Simulation summary

| crystal | symmetry | system | theory | result | lab value |
|---|---|---|---|---|---|
| vacancy-ordered double perovskite Rb2SnBr6 | Fm-3m | - | DFT (PBEsol) | atomic volume 33.3 Å^3/atom | - |
| Hf$_{2}$ZrSSe$_{5}$ | P3m1 | - | r²SCAN+rVV10 | length of lattice vector a 3.744 angstrom; c 18.43 angstrom; ρ$_{calc}$ 6.494 g/cm³; nearest-neighbor distance averaged over all atoms 2.648 angstrom; shortest bond length from Se to its first coordination sphere 2.667 angstrom; maximum first-shell Se–neighbour separation r$_{max}$ 2.682 angstrom | - |
| zinc-blende aluminum monophosphide | F-43m | - | PET-MAD-S 1.6 (machine-learned potential) | atomic volume 20.5 Å^3/atom | - |
| InGa2N3 | P3m1 | - | DFT (PBE) | atomic volume 13.4 Å^3/atom | - |
| 2H-zinc monoselenide | - | under uniaxial strain of +0.5% in the [0001] direction | Stillinger-Weber (force field) | atomic volume 22.8 Å^3/atom | unstrained ZnSe (P63mc): volume = 22.39 Å³/atom (diffraction) |
| LaOH | Fddd | - | r²SCAN+SOC | reciprocal of the direction-averaged inverse hole effective mass 1.195 m_0 | - |
| zinc-blende ZnTe | - | - | PBE+D3(BJ) | calculated E$_{g}$ 1.22 eV | band gap = 2.3 eV (bulk) |
| B1 hafnium(IV) carbide | - | - | DFT-LDA | atomic volume 12.0 Å^3/atom | - |